DFT results

Task: estimate the PBEsol result for the (111) surface plane of bcc potassium (film thickness 7.6 Å).
Answer: work function 2.20 eV
In experiments on K (Im-3m), the work function is 2.29 eV.

Q: What does r2SCAN+D3(BJ) give for V(La)[0] (site 1 of 5) in monoclinic La5YO9 (No. 8) (45-atom supercell)?
A: The theoretical widest gap near the Fermi level is 3.943 eV and the theoretical gap between filled and empty levels is 0.067 eV.

Task: estimate the HSE06@PBE result for the (100) surface of Sr2Ca2SiGe (Pmn21) (9.8 Å film).
Answer: electron affinity 2.47 eV

Q: What does SCAN give for Sn(As) in tetragonal Y2AsBr3 (No. 123) (on 1 of 4 sublattice sites) (remark: doubtful: it includes the strain energy of another functional's geometry)?
A: The substitution energy is 1.37 eV.

Q: What does PBE give for monoclinic dititanium carbide (No. 12)?
A: The lattice constant a is 5.342 Å, the lattice constant b is 3.082 Å and the lattice constant c is 5.147 Å.

Task: estimate the PBE+D3(BJ) result for trigonal MoSSe (No. 164).
Answer: theoretical widest gap near the Fermi level 0.579 eV and theoretical gap between filled and empty levels 0.579 eV
In the lab, MoSSe (P3m1) shows an optical gap of 1.78 eV (film, 1 layer, 0 K, photoluminescence of the neutral exciton).

Task: estimate the PBEsol result for the (010) surface of VMo2GeSi5 (Cm) (9.0 Å film).
Answer: surface energy 2.27 J/m2

Q: What does PBE+D3(BJ) give for V(Se)[0] (site 3 of 4) in orthorhombic TaW3Se8 (No. 25) (24-atom supercell) (remark: doubtful)?
A: The density of states within about 0.4 eV of the Fermi level is 0.184 states/eV per atom.